DFT results

DFT-HSE06 gives Sr3Ca3As4P2 [P-62m] a lattice constant a of 7.994 Å and a lattice constant c of 6.040 Å.

DFT-PBEsol predicts that orthorhombic AgBa₂ [Pnma] has a formation energy of -0.16 eV/atom.

In experiments on LaF3 (P63/mmc), a = 4.148, c = 7.354 Å (diffraction). In experiments on LaF3 (P-3c1), the density is 5.936 g/cm³. DFT-HSE06 predicts that LaF3 [P63/mmc] has a lattice constant a of 4.163 Å, a lattice constant c of 7.348 Å, a density of 5.900 g/cm³, a mean distance to the nearest neighbour of 2.411 Å and a mean distance from F to its 9 nearest neighbours of 2.631 Å.

DFT-r2SCAN gives cubic SnAlNb₆ [Pm3̄] (remark: doubtful: the cell and its end members may not have kept one structure) an energy of mixing from Nb3Al and Nb3Sn in the Pm-3n structure of 5.468 meV/atom.

SCAN predicts that Sn3Ge7 [I-4m2] has a density of states within about 0.4 eV of the Fermi level of 0.103 states/eV per atom.

r²SCAN+D4 gives Ga2Se5 [C2/m] a hole mass (harmonic mean over directions) of 0.744 m_e.

DFT (LDA) gives 1T'-TaTe2 [C2/m] (remark: doubtful: it includes the strain energy of another functional's geometry) a formation energy of -0.37 eV/atom.

DFT-PBEsol gives Zn substituting for In (site 2 of 2) in Rb4In2S5 [P-1] (1 in 8) a net spin moment of the cell of 0.999 μB and a largest spin moment on one atom of 0.193 μB.

DFT-PBEsol predicts that a neutral vanadium-on-Ni antisite defect in monoclinic VNi₂PO₇ [Cm] (33-atom supercell, elemental reference states) (remark: doubtful) has a formation energy of -3.49 eV.

PET-MAD-S 1.6 (machine-learned potential) predicts that CaY2Cu6 [P6/mmm] has a bulk modulus of 76 GPa.

DFT-r2SCAN predicts that monoclinic Ce₄N₂Se₃ [C2/c] (remark: doubtful: it includes the strain energy of another functional's geometry) has a formation energy of -2.06 eV/atom.

DD-RSH-CAM gives a neutral Ba self-interstitial in monoclinic VBa₂PO₇ [Cm] (33-atom simulation cell) (remark: doubtful) a calculated widest gap near the Fermi level of 5.854 eV.